Ca2CdO3 [P-3m1] was studied in DFT-HSE06, where its calculated band gap equals 3.8 eV.
Within B1WC, Pb5SSe3Te [I4mm] is found to have a calculated band gap of 1.0 eV.
Within HSEsol, tetragonal Zn5Cu4 [I4/mmm] (at p = 8 GPa) is found to have a calculated band gap of 0.0 eV.
Within DD-r²SCANH, MnTiF6 [P-1] is found to have a calculated band gap of 5.4 eV.
rhombohedral CsK2BiF6 [R3] (at p = 1.5 GPa) was studied in GW (G₀W₀@r²SCAN), where its calculated band gap equals 7.7 eV.
Within vdW-DF2, orthorhombic AuNCO [Cmcm] (in the AgNCO lattice) (remark: doubtful: it relaxed to a cell whose proportions differ from the given one's by over 8%) is found to have a calculated band gap of 0.9 eV.
In experiments on GaS (3-layer polytype, R-3m), the band gap is 2.55 eV (film, room-temperature photoluminescence). Within r²SCAN+rVV10, rhombohedral GaS [R-3m] (-3% axial strain in the [11-20] direction) is found to have a calculated band gap of 1.9 eV.
Within BLYP, WSi5C6 [C222] is found to have a calculated band gap of 0.0 eV.
HfSnO4 [P2/c] was studied in DFT-PBEsol, where its calculated band gap equals 3.4 eV.
triclinic SrYF5 [P-1] was studied in HISS, where its calculated band gap equals 8.9 eV.
monoclinic Ba2SrCdS4 [P2/m] was studied in AM05, where its calculated band gap equals 1.8 eV.
hexagonal Te2Se [P6_3mc] (at p = 3 GPa) was studied in HSE06+D3(BJ), where its calculated band gap equals 0.4 eV.
Within DFT-HSE06, tetragonal Hf2WNi [P4/mmm] (in the Ti2WNi lattice) is found to have a calculated band gap of 0.0 eV.
As measured, Mg3La (Fm-3m) has a band gap of 0 eV (a metal, no gap). cubic Mg3La [Pm-3m] was studied in DFT-HSE06, where its calculated band gap equals 0.0 eV.
cubic Sc4FeRu3 [Im-3m] was studied in MS0, where its calculated band gap equals 0.0 eV.
trigonal InAl3N2As2 [P3m1] (+0.5% (11-20) biaxial strain) was studied in DFT-r2SCAN, where its calculated band gap equals 0.0 eV.